r2SCAN+rVV10 run on AlOCl (#59) finished: E_f = -2.69 eV/atom; vs experiment: formation enthalpy = -794.8 kJ/mol, or -2.746 eV/atom (powder, 298 K, solution calorimetry)
r2SCAN meta-GGA run on SrHgSn (#156) finished: density ρ = 7.32 g/cm3, cohesive energy Ec = 2.45 eV/atom, total DOS at the Fermi energy = 0.261 per eV per atom
r2SCAN+rVV10 run on VBe₁₂ (#139) finished: total magnetic moment per atom = 0.00 Bohr magnetons per atom
r2SCAN meta-GGA run on La7As2Se6 (Fm-3m) finished: B0 = 61 GPa
r2SCAN+rVV10 run on RbCdSb (#129) finished: density ρ = 5.28 g/cm3, energy relative to competing phases = -102 meV/atom, cohesive energy Ec = 2.16 eV/atom
r2SCAN+rVV10 run on RbGa₂NbO₆ (#182) finished: density ρ = 4.40 g/cm3, cohesive energy Ec = 5.37 eV/atom
r2SCAN+rVV10 run on dolomite-type BaTi(BO₃)₂ finished: volume per atom = 11.8 Å3/atom; vs experiment: volume = 11.92 Å³/atom (diffraction)
a learned potential, on a structure that the potential relaxed and DFT didn't run on LiOsO4 (C2/m) finished: V_MLIP (MLIP-relaxed geometry, not DFT-relaxed) = 10.54 Å3/atom, energy of formation ΔEf from a machine-learned interatomic potential at the geometry optimized with that potential rather than DFT = -1.219 eV/atom, MLIP energy above competing phases (MLIP-relaxed structure, no DFT relaxation) = 53 meV/atom